First-principles data

a ThNiIn(10-10) slab (P-62m) (18.8 Å thick film) was studied in DFT-r2SCAN, where its density of states within about 0.2 eV of the Fermi level equals 0.617 states/eV per atom.

an AuSbTe2(11-20) slab (R3m) (8.3 Å thick film) was studied in DFT-PBE, where its work function equals 5.00 eV.

Measurements on VNi2 (Immm) find a = 2.559, b = 3.549, c = 7.641 Å (diffraction, on the paper's own axes). MoPt2-type VNi2 was studied in DFT-PBEsol, where its lattice constant a equals 2.494 Å, its lattice constant b equals 3.520 Å, its lattice constant c equals 7.505 Å, its density equals 8.486 g/cm³, its mean distance to the nearest neighbour equals 2.487 Å and its shortest distance between two atoms equals 2.485 Å.

Within DFT-r2SCAN, a neutral hafnium vacancy (V_Hf) in HfZr2CN2 (P3m1) (24-atom simulation cell, with respect to the elemental phases) (remark: doubtful) is found to have a defect formation energy of 5.10 eV.

A neutral Zn vacancy in spinel ZnGa2O4 (Fd-3m) (28-atom cell, from the pure elements) was studied in DFT-PBEsol, where its defect formation energy equals 6.54 eV.

a NbWB2(010) slab (Amm2) (4.8 Å thick film) was studied in DFT (LDA), where its calculated band gap equals 0.00 eV.

a silicon(001) slab (Ia-3) (H-passivated thin film, t = 13.3 Å) was studied in PBE+rVV10L, where its ionization energy equals 4.27 eV.

NbTiS4 (Pmn21) was studied in PET-MAD-S 1.6 (machine-learned potential), where its volume equals 19.5 Å³/atom.

Experimentally, In2O3 (Ia-3) has a formation enthalpy of -221.3 kcal/mol, or -1.919 eV/atom (298 K). indium oxide (C2/m) was studied in DFT-PBEsol, where its energy of formation equals -1.60 eV/atom.

The (100) surface of CaBe2Ge2 (P4/nmm) (5.9 Å film) was studied in rSCAN (remark: doubtful), where its density of states within about 0.2 eV of the Fermi level equals 0.440 states/eV per atom.

Within SCAN, RbKBrI (P4/mmm) is found to have a calculated widest gap near the Fermi level of 4.545 eV and a calculated gap between filled and empty levels of 4.545 eV.

a ZrCuInBi(100) slab (P4/nmm) (6.3 Å thick film) was studied in WC, where its calculated band gap equals 0.00 eV.

A sheet of NbWTe3S was studied in DFT-PBEsol (remark: doubtful), where its density of states within about 0.4 eV of the Fermi level equals 0.570 states/eV per atom.

C substituting for N in HfMoN2 (P-6m2) (1 in 18) was studied in DFT-PBEsol, where its density of states within about 0.4 eV of the Fermi level equals 0.260 states/eV per atom.

CsRbSnI6 (F-43m) was studied in DFT-PBEsol, where its lattice constant a equals 11.51 Å.

Within DFT (LDA), a hafnium oxysulfide(001) slab (P213) (5.6 Å thick film) is found to have an electron affinity of 3.39 eV.

Experiment gives SnO2 (rutile, P42/mnm) an ionisation energy of 8.5 eV. Within HSE06@PBE, a tin dioxide(0001) slab (P3121) (10.4 Å thick film) is found to have an ionization energy of 8.69 eV.

InAlPSb (P3m1) was studied in PBE+D3, where its calculated band gap equals 0.00 eV.

A free-standing 2D crystal of In2Ga2SSe3 (Cm) (1-layer-thick film) was studied in PBE0@PBE, where its calculated smallest direct gap equals 3.308 eV.

Substitutional tin on the arsenic site (Sn_As) (site 3 of 7) in Ga4Al3As7 (Cm) (1 in every 21 substituted) was studied in DFT-r2SCAN, where its lattice constant a equals 6.971 Å, its lattice constant b equals 4.027 Å, its lattice constant c equals 23.13 Å, its mean distance from the doped site to its 4 nearest neighbours equals 2.574 Å and its change in volume per atom equals 1.250 %.

Within rev-vdW-DF2, a free-standing 2D crystal of 1T-tantalum diselenide (number of layers: 2) is found to have a density of states within about 0.2 eV of the Fermi level of 0.535 states/eV per atom.

Within DFT-PBEsol, an In4AlGaAs6(010) slab (Cm) (18.9 Å thick film) is found to have an electron affinity of 4.34 eV.

Substitutional carbon on the nitrogen site (C_N) in Al2NP (R-3m) (14.3% C substitution) was studied in DFT-r2SCAN, where its lattice constant a equals 3.136 Å, its lattice constant c equals 16.60 Å, its mean distance from the doped site to its 6 nearest neighbours equals 2.109 Å and its change in volume per atom equals -0.095 %.

Substitutional bismuth on the tin site (Bi_Sn) in SnSi3Ge4 (P3m1) (1 in every 4 substituted) was studied in DFT (LDA), where its density of states within about 0.4 eV of the Fermi level equals 0.131 states/eV per atom.

a PbSnSb2(11-20) slab (P-6m2) (7.7 Å thick film) was studied in DFT (LDA), where its mean distance to the nearest neighbour equals 2.911 Å, its distance between the film's outermost nuclei equals 5.428 Å and its shortest distance between two atoms equals 2.855 Å.

Within DFT-PBEsol, a TiPdSi2(110) slab (Pmc21) (8.8 Å thick film) is found to have a work function of 4.54 eV.

In experiments on GaS (P63/mmc), the smallest direct gap is 2.79 eV (powder, diffuse reflectance). GaS (P-6m2) was studied in HSE06@PBE, where its calculated smallest direct gap equals 2.658 eV.

A free-standing 2D crystal of Ga3SeS2 (C2/m) (number of layers: 3) was studied in DFT (LDA), where its calculated smallest direct gap equals 1.292 eV.

a magnesium niobate(100) slab (P-421m) (9.5 Å thick film) was studied in DFT-PBE, where its electron affinity equals 4.64 eV.

Experiment gives ZrO2 (amorphous) a mean surface energy of 0.7 J/m² (surface enthalpy, derived from experimental data). Within SevenNet-l3i5+D3(BJ) (machine-learned potential), the (100) surface of ZrO2 (Pca21) (10.5 Å film) is found to have a surface energy of 1.51 J/m2.

In substituting for Mg in MgGeN2 (R-3m) (1 in 7) was studied in DFT-r2SCAN, where its lattice constant a equals 2.998 Å, its lattice constant c equals 15.09 Å, its mean distance from the doped site to its 6 nearest neighbours equals 2.253 Å and its change in volume per atom equals 4.142 %.

In4AlN5 (C2/m) was studied in DFT-PBEsol, where its hole mass (harmonic mean over directions) equals 0.501 m_e, its shear modulus (Hill average) equals 113.9 GPa, its Young's modulus (Hill average) equals 285.3 GPa, its Poisson's ratio (Hill average) equals 0.252 and its longitudinal speed of sound in a polycrystal equals 6.600 km/s.